DFT results

r2SCAN+rVV10 run on bcc Ta finished: near-Fermi-level density of states (DOS, window half-width ≈ 0.2 eV) = 1.246 states/eV per atom, average electron speed at the Fermi level = 6.221 10⁵ m/s, ħω_p (directional average) = 8.901 eV, orientationally averaged ρλ figure of merit = 4.311 10⁻¹⁶ Ω m² [experiment: plasma energy = 6.2 eV]
PW91 run on rhombohedral NbMoCN [R3m, No. 160] finished: near-Fermi-level density of states (DOS, window half-width ≈ 0.2 eV) = 0.390 states/eV per atom, average electron speed at the Fermi level = 5.206 10⁵ m/s
revTPSS run on tetragonal BiScNa2Sb [P4/nmm, No. 129] finished: near-Fermi-level density of states (DOS, window half-width ≈ 0.2 eV) = 0.784 states/eV per atom
GGA-PBE run on monoclinic Sn4Ni3 [C2/m, No. 12], +1.5% biaxial strain in the (001) plane finished: near-Fermi-level density of states (DOS, window half-width ≈ 0.2 eV) = 0.459 states/eV per atom, strain energy = 3.769 meV/atom, mean biaxial stress (tension positive) = 2.242 GPa
GGA-PBE run on cubic Ga4P3N [P-43m, No. 215] (remark: doubtful) finished: near-Fermi-level density of states (DOS, window half-width ≈ 0.2 eV) = 0.024 states/eV per atom
GGA-PBEsol run on cubic FePd [Pm-3m, No. 221], on the lattice of CoFe finished: near-Fermi-level density of states (DOS, window half-width ≈ 0.2 eV) = 1.310 states/eV per atom, average electron speed at the Fermi level = 3.014 10⁵ m/s, spin polarization around the Fermi energy = -83.42 %, maximum site-projected spin moment = 2.797 μ_B [experiment: unstrained FePd (CuAu type, P4/mmm): ordered moment = 2.9 μB (for Fe, ordered state)]
LAK run on hexagonal Cu2La [P6/mmm, No. 191] finished: near-Fermi-level density of states (DOS, window half-width ≈ 0.2 eV) = 0.573 states/eV per atom, average electron speed at the Fermi level = 5.711 10⁵ m/s
AM05 run on tetragonal FeBr2 [P42/mnm, No. 136] (remark: not the ground state) finished: near-Fermi-level density of states (DOS, window half-width ≈ 0.2 eV) = 1.336 states/eV per atom, spin polarization around the Fermi energy = -99.97 %, maximum site-projected spin moment = 3.534 μ_B [experiment: FeBr2 (CdI2 type, P-3m1): ordered moment = 4.4 μB (for Fe, extrapolated to 0 K)]
RPBE run on hexagonal WC [P63mc, No. 186], on the lattice of WN (remark: doubtful) finished: near-Fermi-level density of states (DOS, window half-width ≈ 0.2 eV) = 0.220 states/eV per atom, average electron speed at the Fermi level = 3.881 10⁵ m/s
GGA-PBE run on ω-Ti finished: near-Fermi-level density of states (DOS, window half-width ≈ 0.2 eV) = 0.992 states/eV per atom, average electron speed at the Fermi level = 2.200 10⁵ m/s, ħω_p (directional average) = 2.931 eV, in-plane Drude plasma frequency = 2.926 eV, Drude plasma frequency for light polarized along c = 2.941 eV, orientationally averaged ρλ figure of merit = 15.92 10⁻¹⁶ Ω m² [experiment: Ti (P63/mmc): plasma energy = 2.52 eV (Drude fit by eye to infrared optical constants)]
LDA (VWN) run on tetragonal BiGa [P4/mmm, No. 123] finished: near-Fermi-level density of states (DOS, window half-width ≈ 0.2 eV) = 0.487 states/eV per atom, average electron speed at the Fermi level = 9.846 10⁵ m/s
GGA-PBEsol run on orthorhombic VSnGe2 [Pmm2, No. 25], on the lattice of SnSiGe2 (remark: doubtful) finished: near-Fermi-level density of states (DOS, window half-width ≈ 0.2 eV) = 0.886 states/eV per atom, spin polarization around the Fermi energy = 53.50 %, maximum site-projected spin moment = 0.898 μ_B
WC run on hexagonal AlP [P-6m2, No. 187] finished: near-Fermi-level density of states (DOS, window half-width ≈ 0.2 eV) = 0.307 states/eV per atom, average electron speed at the Fermi level = 11.41 10⁵ m/s
GGA-PBEsol run on rhombohedral Bi3Sn3Th2 [R-3m, No. 166], +3% uniaxial strain along [0001] (remark: doubtful) finished: near-Fermi-level density of states (DOS, window half-width ≈ 0.2 eV) = 0.667 states/eV per atom, strain energy = 5.834 meV/atom
LDA run on hexagonal MoN [P63/mmc, No. 194] (remark: doubtful: the average over energy may be far from the value at the Fermi level itself, and can even change the other way) finished: near-Fermi-level density of states (DOS, window half-width ≈ 0.2 eV) = 0.392 states/eV per atom
GGA-PBE run on nickeline (NiAs) [P63/mmc, No. 194] finished: near-Fermi-level density of states (DOS, window half-width ≈ 0.2 eV) = 0.553 states/eV per atom, average electron speed at the Fermi level = 5.819 10⁵ m/s
revPBE run on cubic TiPbS3 [Pm-3m, No. 221], at 6 GPa finished: near-Fermi-level density of states (DOS, window half-width ≈ 0.2 eV) = 0.319 states/eV per atom
WC run on orthorhombic NbZr2O6 [Immm, No. 71] finished: near-Fermi-level density of states (DOS, window half-width ≈ 0.2 eV) = 0.622 states/eV per atom
GGA-PBE run on tetragonal Ga5CoTb [P4/mmm, No. 123], +3.6% biaxial strain in the (100) plane finished: near-Fermi-level density of states (DOS, window half-width ≈ 0.2 eV) = 0.976 states/eV per atom, spin polarization around the Fermi energy = -67.72 %, maximum site-projected spin moment = 5.721 μ_B, strain energy = 23.88 meV/atom, mean biaxial stress (tension positive) = 5.573 GPa
LDA run on orthorhombic In3NSb2 [Immm, No. 71], at 3 GPa finished: near-Fermi-level density of states (DOS, window half-width ≈ 0.2 eV) = 0.310 states/eV per atom
r²SCAN run on NbWCN [Pmn21] finished: near-Fermi-level density of states (DOS, window half-width ≈ 0.2 eV) = 0.111 states/eV per atom
LDA run on trigonal CdAg2GeO4 [P-3m1, No. 164] finished: near-Fermi-level density of states (DOS, window half-width ≈ 0.2 eV) = 0.339 states/eV per atom
LDA run on trigonal RhTe2 [P-3m1, No. 164], on the lattice of CoTe2 finished: near-Fermi-level density of states (DOS, window half-width ≈ 0.2 eV) = 0.483 states/eV per atom, average electron speed at the Fermi level = 7.367 10⁵ m/s
MS2 run on hcp Li [P63/mmc] finished: near-Fermi-level density of states (DOS, window half-width ≈ 0.2 eV) = 0.470 states/eV per atom, average electron speed at the Fermi level = 7.840 10⁵ m/s
r²SCAN run on orthorhombic SnHfS4 [Cmmm, No. 65], -2.4% biaxial strain in the (001) plane, other dimensions held finished: near-Fermi-level density of states (DOS, window half-width ≈ 0.2 eV) = 0.036 states/eV per atom, strain energy = 16.18 meV/atom, mean biaxial stress (tension positive) = -4.939 GPa
GGA-PBEsol run on orthorhombic NiPd2Rh [Pmm2, No. 25], on the lattice of CoPd2Ni finished: near-Fermi-level density of states (DOS, window half-width ≈ 0.2 eV) = 1.732 states/eV per atom, average electron speed at the Fermi level = 2.273 10⁵ m/s, spin polarization around the Fermi energy = -7.53 %, maximum site-projected spin moment = 0.501 μ_B
PBE+D3(BJ) run on monoclinic ZrSrC2I2 [Cm, No. 8] finished: near-Fermi-level density of states (DOS, window half-width ≈ 0.2 eV) = 0.352 states/eV per atom
LDA run on B2 AlPt [Pm-3m, No. 221] finished: near-Fermi-level density of states (DOS, window half-width ≈ 0.2 eV) = 0.337 states/eV per atom, average electron speed at the Fermi level = 10.07 10⁵ m/s
r2SCAN+D3(BJ) run on Ag4Cu3Al [Pmm2] finished: near-Fermi-level density of states (DOS, window half-width ≈ 0.2 eV) = 0.271 states/eV per atom
rev-vdW-DF2 run on NbMo2Si6 [C222] finished: near-Fermi-level density of states (DOS, window half-width ≈ 0.2 eV) = 0.296 states/eV per atom
LDA run on tetragonal Al6WNb [P4/mmm, No. 123], at 16 GPa finished: near-Fermi-level density of states (DOS, window half-width ≈ 0.2 eV) = 0.419 states/eV per atom
r2SCAN+rVV10 run on rhombohedral PtIr [R-3m, No. 166], +3% biaxial strain in the (10-10) plane finished: near-Fermi-level density of states (DOS, window half-width ≈ 0.2 eV) = 1.351 states/eV per atom, average electron speed at the Fermi level = 4.683 10⁵ m/s, strain energy = 39.30 meV/atom, mean biaxial stress (tension positive) = 13.55 GPa